Calculated properties

At the r2SCAN+U level, Rb₃U₃Ge₂O₁₃ [P-62c] shows an average volume per atom of 17 Å^3/atom. Experimentally, it has a volume of 16.68 Å³/atom (293 K, diffraction).
According to r2SCAN+rVV10, Pb₂SeI₂ [R-3m] has an average volume per atom of 36 Å^3/atom.
At the r2SCAN meta-GGA level, NiRh₂ [Cmcm] shows an average volume per atom of 13 Å^3/atom.
According to r2SCAN meta-GGA, Ni11In5 [P2/m] has an average volume per atom of 13 Å^3/atom.
According to r2SCAN meta-GGA, Ba₅Sr₄In₄ [I4/m] has an average volume per atom of 44 Å^3/atom.
At the r2SCAN meta-GGA level, BaHf₂CuAs₄ [Cmcm] shows an average volume per atom of 23 Å^3/atom.
At the r2SCAN meta-GGA level, SrCu₈Zn₄ [I4/mmm] shows an average volume per atom of 14 Å^3/atom.
At the r2SCAN meta-GGA level, BaPt₄Al₄ [I4/m] shows an average volume per atom of 20 Å^3/atom.
At the r2SCAN+rVV10 level, K₂SnTe₃ [Cmce] shows an average volume per atom of 36 Å^3/atom. Measurements on it find a volume of 36.01 Å³/atom (170 K, diffraction).
At the r2SCAN meta-GGA level, EuThPd₂ [P2₁/m] shows an average volume per atom of 25 Å^3/atom.
At the r2SCAN meta-GGA level, K₂PaTeO₆ [P4mm] shows an average volume per atom of 15 Å^3/atom.
According to r2SCAN+U, SrCu2(SeO3)2Cl2 [P21] has an average volume per atom of 16 Å^3/atom.
At the r2SCAN meta-GGA level, LiMoTcN₃ [P2₁/m] shows an average volume per atom of 10 Å^3/atom.
According to r2SCAN meta-GGA, Y6SiS4 [Cmcm] has an average volume per atom of 23 Å^3/atom.
According to r2SCAN meta-GGA, K2SrPuF8 [I-4m2] has an average volume per atom of 16 Å^3/atom.
At the r2SCAN meta-GGA level, AgInSn [Cm] shows an average volume per atom of 24 Å^3/atom.